Simulation summary

crystal & symmetry & system & functional & remark & result & experiment \\
\hline
(100) As4Ga2In3Sb surface & Imm2, #44 & 8.5 Å thick film & DFT (PBE) & - & CBM depth below vacuum 3.90 eV & - \\
FeCoB & Fmmm & C substituting for B, 12.5% C & DFT (PBE) & - & density of states N(E) averaged over approximately E_F ± 0.4 eV 0.868 states/eV per atom; degree of spin polarisation around E_F -34.53 %; cell spin magnetic moment 23.81 Bohr magnetons; highest spin moment of any atom 1.992 Bohr magnetons & - \\
FeGaNNi2 & P4/mmm, #123 & - & DFT (PBE) & doubtful & mixing energy relative to Fe3GaN and Ni3GaN in the Pm-3m structure -35.61 meV per atom & - \\
RbLiO & P63/mmc & (11-20) surface, 3.4 Å film & MACE-MPA-0 (machine-learned potential) & doubtful & surface formation energy 0.01 J/m² & - \\
(11-20) CoNiRu surface & P3m1, #156 & 6.4 Å thick film & r2SCAN meta-GGA & - & theoretical electronic band gap 0.00 eV & - \\
MoRu3 & P63/mmc, #194 & - & DFT-LDA & - & lattice parameter along the a axis 5.402 Å; lattice constant c 4.285 Å; density ρ 12.24 g cm⁻³; mean nearest-neighbor separation 2.649 Å; minimum nearest-neighbour distance 2.648 Å & - \\
rhombohedral GeSe & R3m & - & r2SCAN+rVV10 & - & effective mass of electrons 0.39 m_0 & - \\
WSSe & Cm & - & PBE+D3(BJ) & - & V/N 18.7 Å³ per atom & - \\
Si3GeSn2 & Imm2 & - & DFT (PBE) & doubtful: the gap is so narrow that the bands may be inverted & direction-averaged hole mass m_h (harmonic mean) 0.106 m_0 & - \\
hexagonal GeSb2Te4 & R-3m & - & DFT (PBE) & - & enthalpy of formation 0.00 eV/atom & formation enthalpy -79.14 kJ/mol (layered tetradymite-like, 298 K, silver-saturated, extrapolated from 455-505 K, EMF of galvanic cells) \\
AlCu4In3O8 & P2/m, #10 & zinc on the copper site (Zn_Cu) (site 2 of 2), with 12.5% zinc & r2SCAN meta-GGA & - & lattice parameter along the a axis 5.586 Å; unit-cell parameter b 3.190 Å; lattice constant c 11.73 Å; average bond length at the dopant site (2 nearest neighbors) 1.894 Å; change in average atomic volume 1.138 % & - \\
InAl2P2As & Imm2 & (100) surface, 8.0 Å film & HSE06@PBE & - & theoretical lowest direct bandgap 2.307 eV & - \\
AlGa2InO6 & R3, #146 & - & MACE-MPA-0 (machine-learned potential) & - & incompressibility 184 GPa & - \\
(001) Ni3Pt surface & C2/c, #15 & 3.7 Å thick film & DFT-LDA & - & net magnetization 0.66 μB per atom & - \\
tetradymite-type Bi2Se2Te & - & neutral missing selenium atom (v_Se), 35-atom cell, μ_i = μ_i(pure element) & PBE+D3(BJ) & - & E_f 1.70 eV & - \\
MgCdHgZnTe4 & I-4 & - & PET-OMat-S (machine-learned potential) & - & incompressibility 36 GPa & - \\
(11-20) Al3AsP2 surface & P3m1, #156 & 9.8 Å thick film & r2SCAN+D3(BJ) & - & CBM depth below vacuum 4.64 eV & - \\
GaO3Y & R3c, #161 & - & r2SCAN meta-GGA & doubtful: it includes the strain energy of another functional's geometry & enthalpy of formation -2.99 eV/atom & - \\
SSeZr & - & freestanding sheet & r2SCAN meta-GGA & doubtful & CBM depth below vacuum 5.07 eV & - \\
MgO8W2Zn & P2, #3 & neutral missing tungsten atom (v_W) (site 2 of 2), supercell size: 24 atoms & DFT (PBEsol) & - & mean radial displacement of the defect's first coordination shell (positive outward) 0.185 Å; largest displacement magnitude among host-lattice atoms 0.289 Å & - \\
zinc-blende GaP & F-43m, #216 & - & WC & - & enthalpy of formation -0.39 eV/atom & formation enthalpy -103 kJ/mol (from red phosphorus, at 298 K, by solution calorimetry in liquid tin) \\
V2AlC MAX phase & P63/mmc & - & WC & - & density of states N(E) averaged over approximately E_F ± 0.4 eV 0.552 states/eV per atom & - \\
(010) HfO4Zr surface & P21/m, #11 & 7.2 Å thick film & HSE06@PBE & - & theoretical electronic band gap 5.43 eV & - \\
HfO8Zr3 & I-42m, #121 & - & SevenNet-0 (machine-learned potential) & - & highest Gamma-point phonon wavenumber of the calculated cell 677.8 cm⁻¹; mixing energy relative to HfO2 and ZrO2 in the P42/nmc structure -0.430 meV per atom & - \\